Calculated properties

Task: estimate the WC result for AuAg<sub>2</sub> [P6<sub>3</sub>/mmc, no. 194] (under 6 GPa pressure).
Answer: electronic density of states near the Fermi level (within about 0.2 eV) 0.250 states/eV per atom

Task: estimate the WC result for SrPbHf2O6 [I-42m] (remark: doubtful: it includes the strain energy of another functional's geometry).
Answer: formation energy from the elements -3.04 eV atom⁻¹

Task: estimate the DFT-PBEsol result for Zn<sub>2</sub>SeTe [Pm, no. 6] (ordered Pm structure with 56% unlike-atom pairs).
Answer: calculated VBM–CBM gap 0.97 eV
In experiments on ZnSe0.5Te0.5 (alloy, F-43m), the band gap is 2.12 eV.

Task: estimate the DFT-PBEsol result for TaScSrBaO<sub>6</sub> [P4<sub>2</sub>/mmc, no. 131].
Answer: average electron effective mass 0.54 mₑ

Task: estimate the DFT (r2SCAN) result for CoTiSi [P-62m, no. 189] ((0001) plane strained biaxially by +1%).
Answer: V/N 12.8 Å3/atom

Q: What does SevenNet-l3i5 (machine-learned potential) give for BiInAu<sub>3</sub> [P2/m, no. 10] ((001) plane strained biaxially by -2%)?
A: The V/N is 24.0 Å3/atom.

Task: estimate the DFT-PBEsol result for SnSi4C5 [I-4] (at 12 GPa).
Answer: V/N 10.7 Å3/atom

Q: What does GLLB-SC give for Hf2ZrTiS8 [P2/m]?
A: The calculated VBM–CBM gap is 1.02 eV.

Task: estimate the DFT-PBEsol result for Hf<sub>2</sub>CH [R-3m, no. 166].
Answer: electronic density of states near the Fermi level (within about 0.2 eV) 0.484 states/eV per atom and mean Fermi velocity ⟨v<sub>F</sub>⟩ 4.392 10⁵ m/s

Task: estimate the DFT-PBE result for Mn4H5 [P-42m].
Answer: net spin moment 1.31 Bohr magnetons per atom

Q: What does WC give for MgKSb [P6<sub>3</sub>mc, no. 186] (remark: doubtful: it includes the strain energy of another functional's geometry)?
A: The formation energy from the elements is -0.40 eV atom⁻¹.

Q: What does DFT-PBE give for Ta2Si3C5 [P3m1] (+1.5% uniaxial strain along [0001])?
A: The average transverse strain is -0.347 %.

Task: estimate the PBE+U result for Li2Pr2Cr3O10 [C2/m].
Answer: V/N 11.1 Å3/atom

Task: estimate the DFT-PBEsol result for Co<sub>11</sub>Rh [Pmm2, no. 25].
Answer: net spin moment 1.50 Bohr magnetons per atom

Q: What does SCAN give for TaBaO<sub>3</sub> [Pm-3m, no. 221] (remark: doubtful: it includes the strain energy of another functional's geometry)?
A: The formation energy from the elements is -3.13 eV atom⁻¹.

Q: What does DFT-PBE give for VPrP [Pnma, no. 62]?
A: The V/N is 19.7 Å3/atom.

Task: estimate the DFT (LDA) result for AlInAsSb [P3m1, no. 156] (-1% axial strain in the [11-20] direction).
Answer: strain energy per atom 0.579 meV atom⁻¹ and axial stress under uniaxial loading (tensile positive) -0.685 GPa

Task: estimate the PBE+U result for Eu<sub>2</sub>LiGe<sub>2</sub> [P4/mbm, no. 127].
Answer: V/N 27.3 Å3/atom

Q: What does DFT (r2SCAN) give for CoNiAu2Sn4 [C2/m] (-4.5% biaxial strain in the (001) plane, other dimensions held)?
A: The average distance from each atom to its closest neighbor is 2.527 Å, the shortest Co–neighbor distance in the first coordination shell is 2.513 Å and the first-shell Co bond distance (max.) is 2.583 Å.

Q: What does DFT-PBE give for GaSc<sub>3</sub>N<sub>4</sub> [R-3m, no. 166]?
A: The average electron effective mass is 0.35 mₑ.

Q: What does PBEsol+D3(BJ) give for Au<sub>3</sub>Rb<sub>3</sub>Sb<sub>2</sub> [R-3m, no. 166] (-2.25% axial strain in the [0001] direction)?
A: The V/N is 28.5 Å3/atom.
As measured, unstrained Au3Rb3Sb2 (R-3m) has a volume of 32.49 Å³/atom (diffraction).

Task: estimate the GLLB-SC result for HgNa<sub>2</sub>O<sub>2</sub> [I4/mmm, no. 139] ((001) plane strained biaxially by +2.4%) (remark: doubtful).
Answer: hole effective mass m<sub>h</sub>* harmonically averaged over directions 3.092 mₑ

Q: What does PBE0 give for H [I4/mmm, no. 139]?
A: The calculated VBM–CBM gap is 11.15 eV.
Measurements on H2 (solid, P63/mmc) find a band gap of 15.0 eV (solid molecular hydrogen).

Q: What does PW91 give for trigonal Bi<sub>2</sub>Mg<sub>3</sub> (remark: without LO-TO splitting)?
A: The highest optical phonon frequency at Γ is 237 cm^-1.